crystal; symmetry; case; method; remark; result; observed
Ba3ZrTi2O9; #25; at 1.5 GPa; r2SCAN; -; calculated minimum direct energy gap 2.970 eV; -
SrAg3; #166; -; PBEsol; without LO-TO splitting; highest Γ-point phonon frequency 167 cm⁻¹; -
CuInSb; #107; -; rVV10; -; V/N 22.9 Å3/atom; -
Li2CaMgBr6; R3; -; HSE06; -; "calculated minimum direct energy gap 5.622 eV; hole effective mass (harmonic mean over directions) 0.959 m₀"; -
In4BiAs2Sb; #115; -; MACE-MPA-0 (machine-learned potential); -; lowest zone-centre optic mode frequency (negative when imaginary) 33.18 cm⁻¹; -
Cd2InSbO6; #146; -; PBEsol+D3(BJ); -; enthalpy of formation -1.41 eV/atom; -
tetragonal AgGaS2; -; -; HSE06; -; "strong optical absorption onset E_onset at 10 μm⁻¹ 3.791 eV; optical reflectance for 589 nm light 17.94 %; refractive index at 589 nm 2.469; imaginary refractive index (589 nm) 0.001; refractive index at 193 nm 2.547; imaginary refractive index (193 nm) 1.463"; refractive index 2.4 (chalcopyrite)
KRhSe2; #166; -2% uniaxial strain along [0001]; MVS; -; calculated energy band gap 1.08 eV; -
ordered Ba2Sn0.5Ge0.5Bi2; #8; -; optPBE-vdW; -; V/N 39.3 Å3/atom; -
TiCuAgF8; #156; at 16 GPa; PBEsol+DMFT; -; "largest long-lived d-shell local moment in the paramagnetic state 0.976 μB; largest instantaneous d-shell magnetic moment 0.992 μB; m*/m_band 1.000"; -
MgAl2P2; #194; -; PBEsol; -; V/N 19.3 Å3/atom; -
Mo3Rh4Co; #35; -; r2SCAN; -; Debye temperature derived from elastic moduli 425.6 K; -
Y5P4Sb; R-3m; -1.5% biaxial strain in the (10-10) plane; r2SCAN; -; "near-Fermi-level density of states (DOS, window half-width ≈ 0.2 eV) 0.137 states/eV per atom; E_strain 6.177 meV/atom; mean in-plane stress σ∥ (positive = tensile) -2.689 GPa"; -
Ni3In2Te2; #12; -; PET-OMat-S (machine-learned potential); -; "polycrystalline shear modulus in the Voigt-Reuss-Hill approximation 30.00 GPa; E_VRH 79.27 GPa; Poisson's ratio νH in the Hill approximation 0.321; polycrystalline longitudinal elastic wave velocity vl 3.788 km/s; S-wave velocity of the polycrystalline material 1.944 km/s; Debye temperature derived from elastic moduli 239.8 K"; -
CH8AsN3O4; #14; at 2 GPa; HSE06+D3; -; V/N 8.5 Å3/atom; CH8AsN3O4 (P21/c) at ambient pressure: volume 9.58 Å³/atom (295 K, diffraction)
Y6LuGaO; #216; -; rMS-RPBEl; -; calculated energy band gap 0.00 eV; -
LaAlSe3; #221; -; PBEsol; -; incompressibility 74 GPa; -
ordered SnS0.2Te0.8; #166; -; r2SCAN; -; enthalpy of formation -0.28 eV/atom; -
MgSnN2O8; #12; -; HSE06; -; "calculated density 4.096 g/cm³; average nearest-neighbor distance 1.464 Å; unit-cell edge length a 7.529 Å; cell parameter along the b axis 4.896 Å; unit-cell edge length c 6.579 Å; β (conventional cell) 90.36 degrees"; -
Ca2HfNb3Ir4; #21; at 2 GPa; r2SCAN; -; near-Fermi-level density of states (DOS, window half-width ≈ 0.2 eV) 0.353 states/eV per atom; -
Ta2MoS6; -; 2D sheet; r2SCAN; -; workfunction 6.13 eV; -
CH7Ga3O; #2; -; rVV10; doubtful; hole effective mass (harmonic mean over directions) 0.832 m₀; -
Cr5Cu; #123; -; PBEsol; without LO-TO splitting; highest Γ-point phonon frequency 339 cm⁻¹; -
HgAl2Te4; #111; -; PET-OMAD-S (machine-learned potential); -; "polycrystalline shear modulus in the Voigt-Reuss-Hill approximation 14.68 GPa; E_VRH 38.13 GPa; elastic stiffness c11 48.18 GPa; elastic stiffness c12 34.00 GPa; elastic stiffness c13 21.30 GPa; elastic stiffness c33 40.00 GPa"; -